DFT results

With PBEsol, we obtain for ordered Ta1.5Nb0.5Ru (No. 2) (remark: doubtful: the cells may differ in a second way, such as a distortion that only some of them made, so their differences needn't come from the stated change) a density of states within about 0.4 eV of the Fermi level of 0.733 states/eV per atom and an energy relative to the Amm2 order of -2.088 meV/atom. Calculations on C18H10Cl2O2S2 (No. 2) (-3.6% uniaxial strain along [100]) with HSE06+D3(BJ) yield a volume of 10.9 Å³/atom. Measurements on unstrained C18H10Cl2O2S2 (P-1) find a volume of 11.20 Å³/atom (130 K, diffraction). With rev-vdW-DF2, we obtain for In4Al2N5As (P3m1) a density of states within about 0.4 eV of the Fermi level of 0.199 states/eV per atom. Calculations on C5H4N2O3Se2 (No. 2) with r²SCAN0 yield a calculated band gap of 4.01 eV. Calculations on C2P2Ti3V (No. 164) (+2.4% uniaxial strain along [0001]) with PBEsol yield a volume of 11.9 Å³/atom. With PET-OMAD-S (machine-learned potential), we obtain for ordered LaAs0.5Sb0.5 (No. 166) a volume of 31.4 Å³/atom. With r2SCAN, we obtain for C3Cr2Hf2 (No. 160) (+2% biaxial strain in the (10-10) plane, other dimensions held) (remark: doubtful: the average over energy may be far from the value at the Fermi level itself, and can even change the other way) a density of states within about 0.2 eV of the Fermi level of 0.263 states/eV per atom. Calculations on Ir3Rh5 (P4/mmm) with vdW-DF-C09 yield a calculated band gap of 0.00 eV. With OFR2, we obtain for B2MoNb (No. 38) a calculated band gap of 0.00 eV. Calculations on K2S3 (Cmc21) (+0.8% uniaxial strain along [100]) with PBEsol (remark: without LO-TO splitting) yield a highest zone-center phonon of 449 cm-1. Calculations on AuSbSn4 (No. 166) with r²SCAN+SOC yield a density of states within about 0.2 eV of the Fermi level of 0.420 states/eV per atom. Calculations on Ir10MoV (No. 44) with r2SCAN yield a lattice constant a of 8.235 Å, a lattice constant b of 8.729 Å, a lattice constant c of 4.756 Å, a density of 20.10 g/cm³ and a mean distance to the nearest neighbour of 2.684 Å. With PBEsol, we obtain for Ag2Cs2HfSe4 (No. 21) (remark: without LO-TO splitting) a highest zone-center phonon of 240 cm-1. With r2SCAN, we obtain for WNiRu (Cmmm) a density of states within about 0.2 eV of the Fermi level of 1.017 states/eV per atom. Calculations on Co3Ga (No. 221) (-1% biaxial strain in the (001) plane) with WC yield a magnetic moment of 0.98 μB/atom. Calculations on K2Cd2STeSe (Cm) with HSE06 yield a shortest distance from Se to its first shell of neighbours of 2.714 Å and a longest distance from Se to its first shell of neighbours of 2.751 Å. With r2SCAN, we obtain for Ca2Cu9Sr (No. 166) (-1% biaxial strain in the (0001) plane) a calculated band gap of 0.00 eV. Calculations on Ag7Zr6F31 (R-3) (+1% uniaxial strain along [11-20]) with HSE06 yield an electron effective mass of 0.72 m_e. With SCAN+rVV10, we obtain for ordered Hf1.5Zr2.5C2SO (No. 6) a density of states within about 0.4 eV of the Fermi level of 0.265 states/eV per atom. With PBEsol, we obtain for CoCu3 (No. 65) a density of 9.357 g/cm³, a mean distance to the nearest neighbour of 2.445 Å, a lattice constant a of 5.045 Å, a lattice constant b of 7.181 Å, a lattice constant c of 2.445 Å and a mean distance from the Cu site to its 12 nearest neighbours of 2.502 Å. Calculations on LaPb2BiO6 (R-3) with PET-OMat-S (machine-learned potential) yield an elastic constant C44 of 42.36 GPa, a Poisson's ratio (Hill average) of 0.293, a longitudinal speed of sound in a polycrystal of 3.755 km/s, a transverse speed of sound in a polycrystal of 2.030 km/s and an elastic Debye temperature of 261.4 K. Calculations on Cr5Ta4Ti (No. 123) with PET-OMat-S (machine-learned potential) yield a volume of 14.8 Å³/atom. Calculations on HfPd6Sn (No. 123) with PET-OMat-S (machine-learned potential) yield a bulk modulus of 157 GPa. Calculations on AlGaS2Te (Pmm2) (+1.5% shear strain between [100] and [001]) with TM (remark: doubtful) yield an electron effective mass of 0.52 m_e.